formula	symmetry	case	functional	average volume per atom [Å3/atom]	expt.
HfS$_2$ (hafnium disulphide)	P6$_3$mc, no. 186	-	PET-OMat-S+D3(BJ) (machine-learned potential)	21.8	-
Bi$_2$MgSZn$_3$	P4/mmm, no. 123	-	PET-MAD-S 1.6 (machine-learned potential)	25.5	-
As$_4$Ga$_5$P	R3m, no. 160	+0.5% equibiaxial strain in (0001)	r²SCAN	22.4	-
Au$_3$BiCu$_3$Sn$_5$	P3m1, no. 156	-	r²SCAN	21.3	-
P$_2$S$_6$Ti	Fdd2, no. 43	-	GGA-PBEsol	25.8	volume 24.13 Å³/atom (diffraction)
GeSb$_2$Se$_4$	I-4m2, no. 119	P = 4 GPa	revPBE	26.1	-
LaO$_2$STi	P4/mmm, no. 123	-	MACE-MPA-0 (machine-learned potential)	15.1	-
AlIn$_5$N$_6$	Cm, no. 8	+2.25% uniaxial deformation along [100]	LDA	14.5	-
PdSi (palladium monosilicide)	F-43m, no. 216	P = 12 GPa	GGA-PBEsol	17.8	PdSi (Pnma) at ambient pressure: volume 14.51 Å³/atom (diffraction)
Cd$_2$Ti	P6$_3$/mmc, no. 194	-	GGA-PBEsol	19.4	-
B1 hafnium mononitride	-	-	LAK	11.7	volume 11.53 Å³/atom (diffraction)
TiSiO$_4$ (titanium orthosilicate)	Cmmm, no. 65	+2.4% uniaxial deformation along [100]	MACE-MPA-0 (machine-learned potential)	9.4	-
TiW$_3$	C2/m, no. 12	-	PET-OMat-S (machine-learned potential)	16.1	-
Ge$_2$NaZn$_2$	I4/mmm, no. 139	-	MACE-MPA-0 (machine-learned potential)	19.9	-
Ca10As5ClBr4	R-3m	-	PET-OMat-S (machine-learned potential)	28.6	-
PbSiO4	I41md	-	PBE+D3(BJ)	11.1	-
CNNbW	R3m, no. 160	-	GGA-PBE	10.9	-
AlCs$_2$H$_6$Li	Fm-3m, no. 225	-	SevenNet-l3i5 (machine-learned potential)	15.2	-
NaInO$_2$ (sodium indate)	R-3m, no. 166	-	revPBE+D3	13.1	-
A15 trimolybdenum silicide	-	-2% equibiaxial strain in (110)	GGA-PBE	14.4	unstrained Mo3Si (Pm-3n): volume 14.64 Å³/atom (diffraction)
O$_7$ScSi$_2$Y	C2, no. 5	-	PET-OMAD-S+D3(BJ) (machine-learned potential)	11.9	-
SiO$_2$ (silicon dioxide)	P6$_3$22, no. 182	+2.4% equibiaxial strain in (10-10)	non-SCC DFTB (tight binding)	15.4	unstrained SiO2 (P3221): volume 12.56 Å³/atom (diffraction)
C$_2$SiTa	P3m1, no. 156	-3.6% uniaxial deformation along [0001]	GGA-PBEsol	12.0	-
AlCo$_4$CuSe$_8$	F-43m, no. 216	-	MACE-MPA-0 (machine-learned potential)	18.5	-